Formula, Space group, Case, expt., Functional, Remark, Result
tantalum palladium antimonide Ta2PdSb3, P-4m2, -, -, HSE, -, bulk modulus 147 GPa
ordered Cd0.5Mg0.5Se0.25Te0.75, R3m, -, -, r²SCAN, -, computed band gap 1.3 eV
W-Ru-Ag compound WRuAg2, Cmcm, -, -, PET-MAD-S 1.6 (machine-learned potential), -, volume 16 Å³ per atom
AlGa2P2N, Cm, -, -, DFT-LDA, -, electron effective mass 0.13 electron masses
BiInSb2O6, Pc, -, -, MGGAC, -, computed band gap 3.1 eV
β-silicon nitride, P63/m, "under uniaxial strain of -2.25% in the [11-20] direction, other dimensions fixed", "unstrained Si3N4 (P63/m): electronic permittivity = 4; unstrained Si3N4 (β, P63/m): refractive index = 2.05 (at 589 nm, in the basal plane)", GGA-PBEsol, -, lowest optical phonon at the zone centre (negative if imaginary) 162.4 cm⁻¹; mean electronic relative permittivity 4.293; long-wavelength refractive index (mean over directions) 2.072
Nb-Pt compound Nb2Pt, I4/mcm, "(001)-plane biaxial strain: +1.6%, cell clamped out of plane", -, GGA-PBEsol, without LO-TO splitting, highest zone-center phonon 262 cm⁻¹
Ti2Ge5C7, R3m, -, -, GGA-PBEsol, -, computed smallest direct gap 1.452 eV
GaGeSbSe4, R3m, -, -, r²SCAN, -, density of states within about 0.2 eV of the Fermi level 0.140 states/eV per atom
vanadium monoselenide (VSe), P63/mmc, "under uniaxial strain of +2% in the [0001] direction, other dimensions fixed", -, r²SCAN, not the ground state; without LO-TO splitting, highest zone-center phonon 243 cm⁻¹
Ba2ZrSnO6, Fm-3m, at 4.5 GPa, -, r²SCAN, without LO-TO splitting, highest zone-center phonon 809 cm⁻¹
calcium tin telluride CaSn2Te3, P-3m1, -, -, TM, -, hole mass (harmonic mean over directions) 0.128 m_e
CdLi2SiTe4, I-42m, -, -, DFT-LDA, -, formation energy -0.5 eV per atom
niobium chromium carbide Nb3CrC4, Pm-3m, -2% isotropic strain within the (001) plane, -, r²SCAN, -, lowest optical phonon at the zone centre (negative if imaginary) 184.2 cm⁻¹
Ba-Zn-Ga compound Ba2ZnGa, P4/mmm, -, -, PET-OMat-S (machine-learned potential), without LO-TO splitting, highest zone-center phonon 93 cm⁻¹
lutetium scandium vanadium oxide LuScV2O8, I-4m2, -, -, HISS, without LO-TO splitting, highest zone-center phonon 997 cm⁻¹
Ga4AlP2As3, R3m, -, -, SevenNet-0 (machine-learned potential), -, volume 22 Å³ per atom
cesium sodium yttrium chloride CsNa2YCl6, R3, -, -, r²SCAN, without LO-TO splitting, highest zone-center phonon 268 cm⁻¹
Ni-Sn compound Ni5Sn, R32, -, -, r²SCAN, -, density 9.621 g/cm³; mean distance to the nearest neighbour 2.513 Å; lattice constant a 4.423 Å; lattice constant c 12.60 Å; mean distance from the Ni site to its 12 nearest neighbours 2.559 Å
Cu3AsSe4, P-43m, -, "Cu3AsSe4 (I-42m): shear modulus = 25.2 GPa (298 K, ultrasound), Young's modulus = 70 GPa (298 K)", PET-OMAD-S (machine-learned potential), -, shear modulus (Hill average) 18.40 GPa; Young's modulus (Hill average) 50.75 GPa; elastic constant C11 86.28 GPa; elastic constant C12 62.15 GPa; elastic constant C44 24.41 GPa; Poisson's ratio (Hill average) 0.380
BaSnZnSb2, Cmc21, -, -, HSE03, -, density of states within about 0.2 eV of the Fermi level 0.087 states/eV per atom
α-tin monosulfide, -, +3% isotropic strain within the (001) plane, -, GGA-PBEsol, -, lowest optical phonon at the zone centre (negative if imaginary) 30.84 cm⁻¹
strontium palladium silver phosphide Sr2PdAgP2, P-6m2, -, -, PET-OMat-S (machine-learned potential), -, volume 23 Å³ per atom
Ti-Ru compound Ti3Ru, Cmcm, -, -, PBEsol+DMFT, -, largest lasting moment of a d shell in the paramagnet 0.210 μB; largest instantaneous moment of a d shell 1.677 μB; mass enhancement of the quasiparticles 1.175